When Mg1 P2 Si1 (No. 14) is calculated with DFT-r2SCAN, the atomic volume is 20 Å³/atom. In experiments on Mg1 P2 Si1 (I-42d), the volume is 20.65 Å³/atom (diffraction).
We ran r²SCAN+rVV10 on Ru3P4 (Pmn21) and found that its formation enthalpy is -0.5 eV atom⁻¹.
When SrTa3O4 (I4/mcm) is calculated with DFT-r2SCAN, the maximum local magnetic moment is 0.32 Bohr magnetons, the Js is 0.00 T, the magnitude of the spin polarisation P at the Fermi energy is 0.00 % and the E(lowest non-FM order) − E(FM) is -65 meV per magnetic atom.
When Co1 Hf1 V2 (No. 156) is calculated with DFT-r2SCAN, the ρ is 9.68 g/cm^3, the energy relative to competing phases is 109 meV per atom, the cohesive energy is 5.21 eV atom⁻¹ and the electronic DOS g(EF) is 0.98 per eV per atom.
We ran r²SCAN+rVV10 on Cu1 F5 Mg3 Sb1 (No. 4) and found that its formation enthalpy is -2.9 eV atom⁻¹.
We ran DFT-r2SCAN on C2 I1 Li3 (No. 8) and found that its total magnetic moment per atom is 0.0 μ_B/atom.
We ran DFT-r2SCAN on C1 Er1 Fe1 (001) (No. 131) and found that its electron work function is 2.8 eV.
When Ba1 Cr1 S3 (101) (No. 71) is calculated with DFT-r2SCAN, the ionization potential (IP) is 4.6 eV.
When Na2 S3 Zr1 (No. 12) is calculated with r²SCANh, the theoretical minimum direct band gap is 2.90 eV and the ρ is 3.08 g/cm^3.
When Al2 Hf1 Nd1 (No. 164) is calculated with DFT-r2SCAN (remark: 4f moments left out; the magnetic order is undecided), the maximum local magnetic moment is 0.29 Bohr magnetons, the Js is 0.02 T, the magnitude of the spin polarisation P at the Fermi energy is 19 % and the E(lowest non-FM order) − E(FM) is 0.0 meV per magnetic atom.
We ran r²SCAN+rVV10 on SnSF2 (P21/m) and found that its atomic volume is 18 Å³/atom.
We ran r²SCAN+rVV10 on O2 Pb3 (No. 129) and found that its atomic volume is 22 Å³/atom.